DFT results

cubic BaSrSnTiO6 (F-43m) (at 5 GPa) was studied in DFT (PBEsol), where its static dielectric constant equals 34.2.
AgBiF4 (Cmmm) was studied in DFT (r2SCAN), where its mean electron effective mass equals 0.82 electron masses.
Zr2Ge2TeO (P4mm) (at 7.5 GPa) was studied in DFT (PBEsol) (remark: doubtful: the average over energy may be far from the value at the Fermi level itself, and can even change the other way), where its density of states within about 0.2 eV of the Fermi level equals 0.164 states/eV per atom.
trigonal Cd2HgZnS4 (P3m1) was studied in Stillinger-Weber (force field), where its shear modulus (Hill average) equals 35.66 GPa, its Young's modulus (Hill average) equals 92.09 GPa, its elastic constant C11 equals 124.6 GPa, its elastic constant C12 equals 48.72 GPa, its elastic constant C13 equals 46.29 GPa and its elastic constant C33 equals 129.7 GPa.
h-BN (-2.4% biaxial strain in the (0001) plane) was studied in vdW-DF-cx, where its mean electron effective mass equals 0.45 electron masses.
Hf2CN (Pm) was studied in DFT (PBE), where its formation energy equals -1.42 eV per atom.
Within PET-OMat-S (machine-learned potential), In2NP (Pmn21) is found to have a lowest optical phonon at the zone centre (negative if imaginary) of 47.45 cm⁻¹.
Within DFT (r2SCAN), fluorite-type MgH2 is found to have a density of states within about 0.2 eV of the Fermi level of 0.057 states/eV per atom and an energy relative to the rutile structure of 113.1 meV/atom.
Within r²SCAN+rVV10, Cd2SSe (P-4m2) is found to have a bulk modulus of 59 GPa.
Within DFT (r2SCAN), tetragonal AgIn (P4/mmm) (started as P4/mmm) is found to have a density of states within about 0.2 eV of the Fermi level of 0.319 states/eV per atom and a mean Fermi velocity of 12.88 10⁵ m/s.
orthorhombic Ba2InNiO5 (Fmmm) was studied in PBE+U, where its formation energy equals -2.13 eV per atom.
Within DFT (PBE), orthorhombic InGaAlSb3 (Imm2) is found to have a volume of 32.4 Å³ per atom.
Within PET-MAD-S 1.6 (machine-learned potential), In2Ga3NAs4 (R3m) is found to have a lowest optical phonon at the zone centre (negative if imaginary) of 37.94 cm⁻¹.
Within SevenNet-0 (machine-learned potential), hexagonal ZrNi2Sb (P6_3/mmc) is found to have a formation energy of -0.57 eV per atom.
Within DFT (PBE), rhombohedral CuZnNI (R3m) is found to have a density of states within about 0.2 eV of the Fermi level of 0.828 states/eV per atom and a mean Fermi velocity of 2.710 10⁵ m/s.
CuO (P42/mmc) was studied in HSE06+D3(BJ), where its computed band gap equals 0.00 eV.
rhombohedral Rb2PbSeSO6 (R-3m) was studied in DFT (PBE), where its volume equals 19.6 Å³ per atom.
Within DFT (PBE), monoclinic Pr2V3Cu9P7 (Pm) is found to have a formation energy of -0.49 eV per atom.
tetragonal KBiTiO4 (P4/nmm) was studied in AM05, where its hole mass (harmonic mean over directions) equals 1.141 m_e.
In the lab, unstrained MgO (rocksalt, Fm-3m) shows a highest zone-centre phonon of 396 cm⁻¹ (single crystal, 300 K, infrared spectroscopic ellipsometry). Within MACE-MPA-0+D3(BJ) (machine-learned potential), wurtzite MgO (P6_3mc) (-0.8% uniaxial strain along [1-100]) (remark: without LO-TO splitting) is found to have a highest zone-center phonon frequency of 532 cm⁻¹.
tetragonal NiIn2 (I4/mcm) was studied in DFT (PBEsol) (remark: doubtful), where its density of states within about 0.2 eV of the Fermi level equals 0.466 states/eV per atom.
Within PW91, AgSn2 (Fm-3m) (remark: doubtful) is found to have a mean Fermi velocity of 10.23 10⁵ m/s.
Within r²SCAN+D3(BJ), monoclinic TaMo2ReS8 (P2/m) (at 3 GPa) is found to have a longest distance from S to its first shell of neighbours of 2.433 Å and a change in volume of -5.219 %.
hexagonal K5NaS3 (P-62m) was studied in vdW-DF2, where its volume equals 33.3 Å³ per atom.
Within MACE-MPA-0 (machine-learned potential), rhombohedral GdYO2 (R3m) (+2% biaxial strain in the (0001) plane) is found to have a volume of 19.7 Å³ per atom.
rhombohedral CaMnO2 (R-3m) was studied in r²SCAN+rVV10 (remark: not the ground state), where its largest spin moment on one atom equals 4.525 μB.
cubic SrTiO3 (+4.5% biaxial strain in the (001) plane, other dimensions held) was studied in DFT-LDA, where its lowest optical phonon at the zone centre (negative if imaginary) equals -256.4 cm⁻¹.
Within rev-vdW-DF2, B2NAs (P3m1) (on the lattice of B2NP) is found to have a density of states within about 0.4 eV of the Fermi level of 0.235 states/eV per atom.
rhombohedral YScIn2N4 (R-3m) (-4.5% uniaxial strain along [11-20], other dimensions held) was studied in DFT (PBEsol) (remark: without LO-TO splitting), where its highest zone-center phonon frequency equals 618 cm⁻¹.
Within MACE-MPA-0 (machine-learned potential), tetragonal Ga5AsSb4 (I-4m2) (+2% biaxial strain in the (110) plane) is found to have an energy relative to the unstrained cell of 4.610 meV/atom and a mean in-plane stress, positive in tension of 1.279 GPa.
hexagonal GeSnO4 (P-6m2) was studied in DFT (r2SCAN), where its formation energy equals -1.47 eV per atom.
TiTaNb2N4 (P3m1) was studied in DFT (r2SCAN), where its density of states within about 0.2 eV of the Fermi level equals 0.262 states/eV per atom.